At the PBE+D3 level, FeOCl-type HfNCl shows a volumetric mass density of 6.53 g/cm^3.
According to HSE, Cs3BiBr6 [P2_1/c] has a calculated band gap Eg of 4.42 eV.
According to r²SCAN+rVV10, rhombohedral PbZrO3 [R3c] has a magnetic moment of 0.00 Bohr magnetons per atom.
At the HSE level, CuBeP [P6_3mc] shows a magnetic moment of 0.00 Bohr magnetons per atom.
At the r²SCAN level, ScTi2Ir2B2 [Cmmm] shows a magnetic moment of 0.00 Bohr magnetons per atom.
According to r²SCAN+rVV10, for the best-conducting or the mean polarisation, NaCuTe2 [P4/nmm] has an energy ħω_pl of the lowest plasma resonance (highest-conductivity or mean polarisation) of 2.77 eV.
At the r²SCAN level, Ba4AlSi3 [Pmc2_1] shows an average volume per atom of 32.9 A^3/atom.
According to r²SCAN, TaO2 [I4_1/amd] has a lowest plasma energy Ep over electric-field directions of 2.26 eV, a planar-surface αs of 36 %, a plasmonic figure of merit −ε′/ε″ at 633 nm of 0.00, a spectral reflectance at 633 nm of 69 %, a daylight transmittance at a film thickness of 10 nm of 69 % and an absolute reflectance anisotropy between polarizations at 633 nm of 51 points.
At the r²SCAN+rVV10, for the best-conducting or the mean polarisation level, ZrTe [P6_3/mmc] (remark: above a zero of ε1 at 1.64 eV that is too damped to count) shows an energy ħω_pl of the lowest plasma resonance (highest-conductivity or mean polarisation) of 18.67 eV.
At the PBEsol, Reuss's bound at 300 K level, Ti2AlB2 [P-6m2] shows a Reuss lower bound on the bulk modulus at T = 300 K from GGA-PBEsol of 157 GPa.
According to r²SCAN+rVV10, Nb3Mo3SnSi [R3] has a volumetric mass density of 9.03 g/cm^3, a decomposition energy (negative if stable) of 39 meV atom⁻¹, a cohesive energy (E_coh) of 6.12 eV atom⁻¹ and an electronic density of states at the Fermi level N(EF) of 0.38 per eV per atom.
At the DFT-LDA level, AgI [F-43m] shows a magnetic moment of 0.00 Bohr magnetons per atom.
According to r²SCAN, LaAg2AlS4 [I-42m] has an average volume per atom of 21.6 A^3/atom.
According to r²SCAN+rVV10, Cd2GeSe4 [I-42m] has an average volume per atom of 27.9 A^3/atom.
At the r²SCAN level, LiCu2VS4 [P-42m] shows an average volume per atom of 20.8 A^3/atom.
According to r²SCAN, Th3Sb2Te [P4/mmm] has a magnetic moment of 0.09 Bohr magnetons per atom.
At the GGA-PBEsol level, Al2O3 [Pna2_1] shows a magnetic moment of 0.00 Bohr magnetons per atom.
According to GGA-PBE, Ti3Mo2Ga3H [P6_3/mcm] has an E_form of -0.36 eV atom⁻¹.
At the r²SCAN level, AgBr [P6_3/mmc] shows an average volume per atom of 24.3 A^3/atom. Experimentally, AgBr (Fm-3m) has a volume of 24.07 Å³/atom (diffraction).
At the r²SCAN level, TaSe2 [Fd-3m] shows a planar-surface αs of 58 %, a daylight transmittance at a film thickness of 200 nm of 0.0 %, a spectral reflectance at 633 nm of 33 %, a plasmonic figure of merit −ε′/ε″ at 633 nm of 0.00 and an absolute reflectance anisotropy between polarizations at 633 nm of 0 points.
At the at 0 K, r²SCAN+rVV10 level, In2GaAlSe6 [Pm] shows a largest linear electro-optic coefficient at constant strain of 8.24 pm/V, a maximum clamped electro-optic figure of merit n³r of 134.4 pm/V and a best-direction ratio of clamped n³r to the dielectric constant along the field of 17.51 pm/V.
According to r²SCAN, BaThIr2N2 [P-4m2] has a net transport spin polarization along the majority-spin direction of 0.0 %.
At the r²SCAN level, La4Si3 [C2/c] shows an E_form of -0.61 eV atom⁻¹.
At the r²SCAN level, Rb4Ba5W7O28 [P-4] shows a static dielectric constant κ of 7.9.